* In4N3As (space group Pmm2, #25): PBEsol cell volume per atom 18.0 Å³ per atom
* NaIO2H2 (space group Cmcm, #63): PBEsol cell volume per atom 14.3 Å³ per atom
* SiGe (space group P3m1, #156), under biaxial strain of -0.8% in the (0001) plane: PBEsol cell volume per atom 21.2 Å³ per atom
* HgF (space group F-43m, #216): rev-vdW-DF2 cell volume per atom 22.2 Å³ per atom [experiment: HgF (I4/mmm): volume 18.25 Å³/atom (diffraction)]
* CaF2-type NiSi2, at 1.5 GPa: PET-MAD-S 1.6 (machine-learned potential) cell volume per atom 12.8 Å³ per atom [experiment: NiSi2 (Fm-3m) at ambient pressure: volume 13.17 Å³/atom (diffraction)]
* Li2PbPAs (space group P4mm): PET-OMAD-S (machine-learned potential) cell volume per atom 21.0 Å³ per atom
* AlInAsSb (space group R3m, #160), under biaxial strain of -3.6% in the (0001) plane: PBE cell volume per atom 28.3 Å³ per atom
* ScCsSeTe (space group Fmmm, #69): PBE cell volume per atom 38.8 Å³ per atom
* Ca3H2I4 (space group I4/mmm, #139), at 1.5 GPa: PBEsol cell volume per atom 34.6 Å³ per atom
* MoSTe (space group R3m, #160): optB88-vdW cell volume per atom 22.1 Å³ per atom
* Sc2S2Se (space group P-3m1): PBE+D3(BJ) cell volume per atom 27.0 Å³ per atom
* WNbTa2C4 (space group R3m, #160): PBEsol cell volume per atom 10.8 Å³ per atom
* Ge (space group Ia-3): LDA cell volume per atom 20.8 Å³ per atom [experiment: Ge (Fd-3m): volume 22.64 Å³/atom (298 K, diffraction)]
* ReMoTe4 (space group C2/m, #12), -2.4% strain applied along the [010] axis: rev-vdW-DF2 cell volume per atom 25.4 Å³ per atom
* In (space group Im-3m), at 1 GPa: r2SCAN cell volume per atom 25.8 Å³ per atom [experiment: In (I4/mmm) at ambient pressure: volume 25.49 Å³/atom (diffraction)]
* GeSi3 (space group P-3m1, #164): SCAN cell volume per atom 20.6 Å³ per atom
* GaInSe2 (space group R3m, #160), under biaxial strain of +1% in the (0001) plane: LDA cell volume per atom 26.1 Å³ per atom
* AgInAsCl (space group I212121), +2% biaxial strain in the (001) plane: PBE cell volume per atom 30.4 Å³ per atom
* La3Ta2N3O4 (space group I-4m2): PET-OMat-S (machine-learned potential) cell volume per atom 14.3 Å³ per atom
* Nb2CTi (space group R-3m, #166): PBE cell volume per atom 15.2 Å³ per atom
* mohite (SnCu2S3), under biaxial strain of +2% in the (001) plane: PBEsol cell volume per atom 20.1 Å³ per atom [experiment: unstrained SnCu2S3 (Cc): volume 20.11 Å³/atom (diffraction)]
* Ni3PdSi2 (space group P-3m1, #164): PET-OMat-S (machine-learned potential) cell volume per atom 11.9 Å³ per atom
* NbTaN (space group Cm, #8): PET-OMAD-S (machine-learned potential) cell volume per atom 13.2 Å³ per atom
* diamond cubic Sn, under biaxial strain of +1% in the (001) plane: PBEsol cell volume per atom 35.0 Å³ per atom [experiment: unstrained Sn (Fd-3m): volume 34.19 Å³/atom (diffraction)]
* AlCo (space group P2_13, #198), under biaxial strain of +3% in the (111) plane: EAM (force field) cell volume per atom 11.3 Å³ per atom
* MoReO5 (space group Cc, #9), at 8 GPa: SevenNet-0 (machine-learned potential) cell volume per atom 11.3 Å³ per atom
* murashkoite (FeP), under biaxial strain of +2% in the (010) plane: SevenNet-l3i5 (machine-learned potential) cell volume per atom 11.3 Å³ per atom [experiment: unstrained FeP (Pnma): volume 11.80 Å³/atom (diffraction)]
* ZrHf3O8 (space group Pmm2, #25), under biaxial strain of -1.5% in the (010) plane: PET-OMat-S+D3(BJ) (machine-learned potential) cell volume per atom 10.9 Å³ per atom
* ZrCrAgSe4 (space group P2/m, #10): PBEsol cell volume per atom 22.5 Å³ per atom
* Mg3CdF8 (space group Amm2): SevenNet-l3i5 (machine-learned potential) cell volume per atom 12.5 Å³ per atom
* chloromagnesite (MgCl2): BLYP+D3(BJ) cell volume per atom 21.7 Å³ per atom [experiment: volume 21.88 Å³/atom (diffraction)]
* 27R-SiC: PBE cell volume per atom 10.5 Å³ per atom [experiment: volume 10.34 Å³/atom (27-layer polytype, diffraction)]